First-principles data

According to HSE06, In2AsP (No. 33) has a calculated bandgap energy of 0.91 eV.

At the an optimally tuned hybrid with spin-orbit coupling level, Mg5InRhSn11O30 (No. 8) shows a calculated bandgap energy of 2.62 eV.

At the HSE06 level, Ba4As2Se (No. 62) shows a calculated bandgap energy of 1.60 eV.

At the HSE06 level, K5LaBi4Te10 (No. 12) shows a calculated bandgap energy of 2.04 eV.

At the r²SCAN level, La3Nb4C7 (No. 71) shows a calculated bandgap energy of 0.00 eV.

When In0.5Ga0.5N (alloy, wurtzite, P63mc) is measured, the band gap is 1.75 eV (film, 295 K, optical absorption). According to HSE06, InGaN2 (No. 21) has a calculated bandgap energy of 1.15 eV.

According to HSE06, TlCdB5O10 (No. 14) has a calculated bandgap energy of 2.96 eV.

According to HSE06, KBa3Sn2TaO10 (No. 129) has a calculated bandgap energy of 3.63 eV.

According to HSE06, Bi2Mg8Te5 (No. 156) has a calculated bandgap energy of 1.40 eV.

According to HSE06, Li7TaO6 (No. 146) has a calculated bandgap energy of 6.12 eV.

According to HSE06, Na2GeO3 (No. 12) has a calculated bandgap energy of 5.07 eV.

According to r2SCAN+rVV10, Ba2CBi (No. 5) has a calculated bandgap energy of 1.09 eV.